{"compound": "cubic Ca3GaN", "space_group": "Pm-3m", "method": "PBEsol", "remark": "without LO-TO splitting", "top optical phonon [cm-1]": 300}
{"compound": "Bi3InSe3Te3", "space_group": "R3m", "method": "r2SCAN+D3(BJ)", "remark": "without LO-TO splitting", "top optical phonon [cm-1]": 169}
{"compound": "tetragonal BaGeIr", "space_group": "P4/nmm", "system": "biaxially strained by -1.5% in the (001) plane", "method": "PBEsol", "remark": "without LO-TO splitting", "top optical phonon [cm-1]": 246}
{"compound": "MgZn5S4Te2", "space_group": "Cm", "method": "HSE06", "remark": "without LO-TO splitting", "top optical phonon [cm-1]": 341}
{"compound": "scheelite-type calcium molybdate", "space_group": "I41/a", "system": "(110) biaxial strain, ε∥ = +3%, ε⊥ = 0", "method": "PBEsol", "remark": "without LO-TO splitting", "top optical phonon [cm-1]": 868, "experiment": "unstrained CaMoO4 (I41/a): highest zone-centre phonon = 879 cm⁻¹ (spontaneous Raman)"}
{"compound": "rhombohedral ordered AlSb0.75As0.25", "space_group": "R-3m", "method": "HSEsol", "remark": "without LO-TO splitting", "top optical phonon [cm-1]": 290}
{"compound": "cubic GaLiPdTi", "space_group": "F-43m", "method": "BEEF-vdW", "remark": "without LO-TO splitting", "top optical phonon [cm-1]": 449}
{"compound": "trigonal germanium phosphide", "space_group": "P-3m1", "method": "rVV10", "remark": "without LO-TO splitting", "top optical phonon [cm-1]": 349, "experiment": "GeP (C2/m): highest zone-centre phonon = 375 cm⁻¹ (single crystal, polarised Raman)"}